{"compound": "cadmium telluride (CdTe)", "method": "PBE", "elastic constant C44 [GPa]": 19.20, "lab value": "C44 = 20.4 GPa (cubic)"}
{"compound": "hexagonal-diamond Ge", "space_group": "P63/mmc", "method": "PBE", "remark": "doubtful", "elastic constant C44 [GPa]": 35.25, "Poisson's ratio (Voigt–Reuss–Hill average)": 0.207, "H_V (empirical estimate) [GPa]": 6.644, "longitudinal sound velocity v_l (polycrystalline) [km/s]": 4.857, "polycrystalline transverse sound velocity [km/s]": 2.953, "Debye temperature Θ_D from the average sound velocity [K]": 337.2, "lab value": "Ge (Fd-3m): Poisson's ratio = 0.27 (298 K), longitudinal speed of sound = 5.41 km/s, transverse speed of sound = 3.1 km/s (293 K); Ge (diamond, Fd-3m): Knoop hardness = 800 kgf/mm², or 7.85 GPa (298 K); Ge (phase not stated): Debye temperature = 374 K (listed as high-temperature value)"}
{"compound": "niobium nickel silicide (NbNiSi)", "space_group": "F-43m, No. 216", "method": "PBEsol", "elastic constant C44 [GPa]": 80.45, "Poisson's ratio (Voigt–Reuss–Hill average)": 0.322, "longitudinal sound velocity v_l (polycrystalline) [km/s]": 6.617, "polycrystalline transverse sound velocity [km/s]": 3.389, "Debye temperature Θ_D from the average sound velocity [K]": 460.9}
{"compound": "lanthanum palladium silicide (LaPd2Si3)", "space_group": "P6/mmm, No. 191", "method": "PET-OMat-S (machine-learned potential)", "elastic constant C44 [GPa]": 32.39, "Poisson's ratio (Voigt–Reuss–Hill average)": 0.350, "longitudinal sound velocity v_l (polycrystalline) [km/s]": 4.765, "polycrystalline transverse sound velocity [km/s]": 2.288, "Debye temperature Θ_D from the average sound velocity [K]": 294.7}
{"compound": "indium carbide (InC)", "space_group": "Fm-3m, No. 225", "system": "on the lattice of InN", "method": "r²SCAN", "elastic constant C44 [GPa]": 63.35, "Poisson's ratio (Voigt–Reuss–Hill average)": 0.327, "longitudinal sound velocity v_l (polycrystalline) [km/s]": 6.140, "polycrystalline transverse sound velocity [km/s]": 3.111, "Debye temperature Θ_D from the average sound velocity [K]": 445.4}
{"compound": "CoNi4Pd5", "space_group": "P-6m2", "method": "PET-OMat-S (machine-learned potential)", "elastic constant C44 [GPa]": 47.13, "Poisson's ratio (Voigt–Reuss–Hill average)": 0.353, "longitudinal sound velocity v_l (polycrystalline) [km/s]": 4.974, "polycrystalline transverse sound velocity [km/s]": 2.374, "Debye temperature Θ_D from the average sound velocity [K]": 335.3}
{"compound": "TaWCo6 intermetallic", "space_group": "P4/mmm, No. 123", "method": "SevenNet-0 (machine-learned potential)", "elastic constant C44 [GPa]": 98.92}
{"compound": "yttrium scandium nitride (YSc4N5)", "space_group": "R-3m, No. 166", "method": "MACE-MPA-0+D3(BJ) (machine-learned potential)", "elastic constant C44 [GPa]": 160.9}
{"compound": "In3As2P", "space_group": "P3m1", "method": "PBEsol", "remark": "doubtful", "elastic constant C44 [GPa]": 23.63, "Poisson's ratio (Voigt–Reuss–Hill average)": 0.312, "H_V (empirical estimate) [GPa]": 3.822, "longitudinal sound velocity v_l (polycrystalline) [km/s]": 4.172, "polycrystalline transverse sound velocity [km/s]": 2.180, "Debye temperature Θ_D from the average sound velocity [K]": 241.1}
{"compound": "ordered CdS0.75Te0.25", "space_group": "P3m1, No. 156", "method": "PET-MAD-S 1.6 (machine-learned potential)", "elastic constant C44 [GPa]": 13.55, "Poisson's ratio (Voigt–Reuss–Hill average)": 0.367, "longitudinal sound velocity v_l (polycrystalline) [km/s]": 3.818, "polycrystalline transverse sound velocity [km/s]": 1.750, "Debye temperature Θ_D from the average sound velocity [K]": 194.5}
{"compound": "Zr3Co3GeSi2", "space_group": "P-6, No. 174", "method": "SevenNet-l3i5 (machine-learned potential)", "elastic constant C44 [GPa]": 80.33, "Poisson's ratio (Voigt–Reuss–Hill average)": 0.343, "longitudinal sound velocity v_l (polycrystalline) [km/s]": 5.850, "polycrystalline transverse sound velocity [km/s]": 2.862, "Debye temperature Θ_D from the average sound velocity [K]": 387.6}
{"compound": "hexagonal diamond Si", "space_group": "P63/mmc, No. 194", "method": "Tersoff (force field)", "elastic constant C44 [GPa]": 45.39, "Poisson's ratio (Voigt–Reuss–Hill average)": 0.274, "H_V (empirical estimate) [GPa]": 7.847, "longitudinal sound velocity v_l (polycrystalline) [km/s]": 8.472, "polycrystalline transverse sound velocity [km/s]": 4.725, "Debye temperature Θ_D from the average sound velocity [K]": 576.7, "lab value": "Si (Fd-3m): longitudinal speed of sound = 8.43 km/s (approximate, anisotropic), transverse speed of sound = 5.84 km/s, Debye temperature = 645 K (compiled low-temperature limit); Si (amorphous): Poisson's ratio = 0.22 (298 K); Si (cubic, Fd-3m): Knoop hardness = 1150 kgf/mm² (298 K)"}
{"compound": "copper aluminum telluride (CuAlTe2)", "space_group": "R-3m, No. 166", "method": "PET-MAD-S 1.6 (machine-learned potential)", "elastic constant C44 [GPa]": 13.12}
{"compound": "bismuth iron scandium oxide (Bi2FeScO6)", "space_group": "R3, No. 146", "method": "MACE-MPA-0 (machine-learned potential)", "elastic constant C44 [GPa]": 36.42, "Poisson's ratio (Voigt–Reuss–Hill average)": 0.324, "longitudinal sound velocity v_l (polycrystalline) [km/s]": 4.676, "polycrystalline transverse sound velocity [km/s]": 2.388, "Debye temperature Θ_D from the average sound velocity [K]": 333.1}
{"compound": "cesium chromium platinum fluoride (Cs4CrPtF12)", "space_group": "R-3m, No. 166", "method": "PET-OMat-S (machine-learned potential)", "elastic constant C44 [GPa]": 5.40}
{"compound": "LiMg intermetallic", "space_group": "P4/mmm, No. 123", "system": "on the lattice of LiBi", "method": "PBEsol", "elastic constant C44 [GPa]": 23.91}
{"compound": "GeHfO4", "space_group": "P-421m, No. 113", "method": "MACE-MPA-0 (machine-learned potential)", "elastic constant C44 [GPa]": 103.4, "Poisson's ratio (Voigt–Reuss–Hill average)": 0.273, "longitudinal sound velocity v_l (polycrystalline) [km/s]": 6.388, "polycrystalline transverse sound velocity [km/s]": 3.567, "Debye temperature Θ_D from the average sound velocity [K]": 529.7}
{"compound": "ordered SnTe1.5Se0.5", "space_group": "R-3m, No. 166", "method": "r²SCAN", "elastic constant C44 [GPa]": 11.93, "Poisson's ratio (Voigt–Reuss–Hill average)": 0.314, "longitudinal sound velocity v_l (polycrystalline) [km/s]": 2.682, "polycrystalline transverse sound velocity [km/s]": 1.398, "Debye temperature Θ_D from the average sound velocity [K]": 146.1}
{"compound": "titanium nitride (TiN)", "system": "on the lattice of ZrN", "method": "PBEsol", "elastic constant C44 [GPa]": 127.8, "Poisson's ratio (Voigt–Reuss–Hill average)": 0.129, "longitudinal sound velocity v_l (polycrystalline) [km/s]": 6.837, "polycrystalline transverse sound velocity [km/s]": 4.463, "Debye temperature Θ_D from the average sound velocity [K]": 639.5, "lab value": "unstrained TiN (cubic, Fm-3m): Poisson's ratio = 0.19; unstrained TiN (rock-salt (B1), Fm-3m): Debye temperature = 636 K"}
{"compound": "scandium gallium oxide (ScGaO3)", "space_group": "R32, No. 155", "method": "MACE-MPA-0 (machine-learned potential)", "elastic constant C44 [GPa]": 68.33, "Poisson's ratio (Voigt–Reuss–Hill average)": 0.311, "longitudinal sound velocity v_l (polycrystalline) [km/s]": 7.536, "polycrystalline transverse sound velocity [km/s]": 3.943, "Debye temperature Θ_D from the average sound velocity [K]": 590.6}
{"compound": "LuHg intermetallic", "space_group": "Pm-3m, No. 221", "system": "on the lattice of LuAu", "method": "PBE", "elastic constant C44 [GPa]": 58.65, "direction-averaged Drude plasma frequency [eV]": 5.138, "mean ρ_0 × λ over crystal directions [10⁻¹⁶ Ω m²]": 11.69, "Poisson's ratio (Voigt–Reuss–Hill average)": 0.351, "longitudinal sound velocity v_l (polycrystalline) [km/s]": 3.368, "polycrystalline transverse sound velocity [km/s]": 1.616}
{"compound": "ordered Sc0.5Al0.5N", "space_group": "P4/mmm, No. 123", "method": "SevenNet-l3i5 (machine-learned potential)", "elastic constant C44 [GPa]": 169.2}
{"compound": "Ni6SbSe2", "space_group": "I4mm, No. 107", "method": "MACE-MPA-0 (machine-learned potential)", "elastic constant C44 [GPa]": 39.65}
{"compound": "Cd2PCl", "space_group": "R3m, No. 160", "method": "PET-OMat-S (machine-learned potential)", "elastic constant C44 [GPa]": 5.21}